Simulation summary

According to HSE, hexagonal Al2In3Ti3 (P-62m) has a density of states within about 0.2 eV of the Fermi level of 0.625 states/eV per atom, a shear modulus (Hill average) of 67.41 GPa, a Young's modulus (Hill average) of 165.9 GPa, an elastic constant C11 of 166.5 GPa, an elastic constant C12 of 59.09 GPa and an elastic constant C13 of 73.28 GPa.

At the HSE level, hcp Al shows a density of states within about 0.2 eV of the Fermi level of 0.372 states/eV per atom and a mean Fermi velocity of 16.56 10⁵ m/s.

According to HSE, trigonal Sn2Ir2Mg (P-3m1) has a density of states within about 0.2 eV of the Fermi level of 0.312 states/eV per atom, a shear modulus (Hill average) of 59.62 GPa, a Young's modulus (Hill average) of 157.2 GPa, an elastic constant C11 of 204.2 GPa, an elastic constant C12 of 97.38 GPa and an elastic constant C13 of 101.6 GPa.

Experiment gives ZrN (Fm-3m) a plasma energy of 7.35 eV (film, 295 K, Drude-Lorentz fit to published optical spectra). At the r2SCAN+SOC level, rock salt ZrN (Fm-3m) ((110) plane strained biaxially by +1.6%) shows a density of states within about 0.2 eV of the Fermi level of 0.327 states/eV per atom, a mean Fermi velocity of 10.15 10⁵ m/s, a Drude plasma energy (mean over directions) of 8.634 eV and a resistivity times mean free path, ρλ (mean over directions) of 7.016 10⁻¹⁶ Ω m².

According to vdW-DF-cx, cubic CuMo2Ti (F-43m) has a density of states within about 0.2 eV of the Fermi level of 1.143 states/eV per atom and a mean Fermi velocity of 2.432 10⁵ m/s.

At the r²SCAN level, TaPt6Sn (P4/mmm) shows a density of states within about 0.2 eV of the Fermi level of 0.482 states/eV per atom.

According to WC, L12 SnPt3 (Pm-3m) ((001) plane strained biaxially by +2%) has a density of states within about 0.2 eV of the Fermi level of 0.287 states/eV per atom and a mean Fermi velocity of 3.299 10⁵ m/s.

At the r²SCAN level, GdNiO3 (R-3c) shows a density of states within about 0.2 eV of the Fermi level of 0.114 states/eV per atom, a spin polarisation near the Fermi level of 100 % and a largest spin moment on one atom of 6.760 μB.

At the mTASK level, MoRu4Al3 (P4/mmm) shows a density of states within about 0.2 eV of the Fermi level of 0.300 states/eV per atom.

At the PBEsol+SOC level, rhombohedral ReRbCl6 (R-3) ((10-10) plane strained biaxially by -1%) shows a density of states within about 0.2 eV of the Fermi level of 0.520 states/eV per atom, a largest spin moment on one atom of 1.377 μB and a largest orbital moment on one atom, in size of 0.321 μB.

According to r²SCAN, orthorhombic Sn2InCuBa (Imm2) (in the unit cell of BaPtInSn2) has a density of states within about 0.2 eV of the Fermi level of 0.284 states/eV per atom, a Drude plasma energy (mean over directions) of 3.943 eV and a resistivity times mean free path, ρλ (mean over directions) of 24.78 10⁻¹⁶ Ω m².

At the GGA-PBEsol level, tetragonal CuRuSr2Si2 (P-4m2) shows a density of states within about 0.2 eV of the Fermi level of 0.549 states/eV per atom, a shear modulus (Hill average) of 24.47 GPa, a Young's modulus (Hill average) of 57.71 GPa, an elastic constant C11 of 85.26 GPa, an elastic constant C12 of 9.43 GPa and an elastic constant C13 of 21.66 GPa.